{"formula": "CdTe", "xc": "PBEsol", "Hill-averaged shear modulus GH [GPa]": 13.89, "E_VRH [GPa]": 37.48, "elastic modulus C11 [GPa]": 52.59, "elastic modulus C12 [GPa]": 35.91, "elastic modulus C44 [GPa]": 19.55, "VRH Poisson's ratio": 0.349, "experiment": "shear modulus = 14.2 GPa, Young's modulus = 36.5 GPa, C11 = 53 GPa (zincblende), C12 = 36.5 GPa (cubic, single crystal, 300 K, ultrasonic or resonance frequency), C44 = 20.18 GPa (single crystal, 300 K), Poisson's ratio = 0.41 (zincblende)"}
{"formula": "ordered GaP0.75As0.25", "sg": "#38", "case": "neutral antisite gallium on the phosphorus sublattice (GaP) (site 1 of 2), simulation box of 32 atoms", "xc": "PBEsol", "theoretical largest gap near EF [eV]": 0.379, "theoretical E_gap (HOMO-LUMO) [eV]": 0.000, "experiment": "GaP0.75As0.25 (alloy, F-43m): band gap = 2.12 eV (300 K, indirect, single-crystal epitaxial film, optical measurement)"}
{"formula": "InAlPAs", "sg": "#160", "case": "neutral antisite arsenic on the indium sublattice (AsIn), simulation box of 28 atoms", "xc": "r2SCAN", "theoretical largest gap near EF [eV]": 0.852, "theoretical E_gap (HOMO-LUMO) [eV]": 0.852}
{"formula": "corundum-type In2O3", "sg": "R-3c", "case": "Ge substituting for In, 1 in 16", "xc": "LDA", "length of lattice vector a [Å]": 5.455, "unit cell dimension c [Å]": 14.36, "⟨dNN⟩ (dopant site, 6-fold coordination) [Å]": 1.959, "volume change per atom [%]": -0.901}
{"formula": "PbZnO2", "sg": "#99", "case": "ultrathin sheet, 4 layers thick", "xc": "HSE06", "remark": "doubtful", "electron affinity χ [eV]": 4.11}
{"formula": "TiNiGe", "sg": "Pnma", "case": "(100) surface, 6.2 Å film", "xc": "PET-MAD-S 1.6 (machine-learned potential)", "specific surface energy [J/m2]": 2.33}
{"formula": "SnGe2SeTe2", "sg": "Cm", "case": "(010) surface, 4.2 Å film", "xc": "HSE06@PBE", "ionization potential (IP) [eV]": 4.86}
{"formula": "WMo3Te3S2Se3", "sg": "#6", "xc": "r²SCAN+rVV10", "density ρ [g/cm3]": 7.286, "average nearest-neighbor distance ⟨dNN⟩ [Å]": 2.536, "length of lattice vector a [Å]": 5.786, "cell parameter along the b axis [Å]": 3.359, "unit cell dimension c [Å]": 13.55, "cell angle beta (conventional cell) [degrees]": 90.89}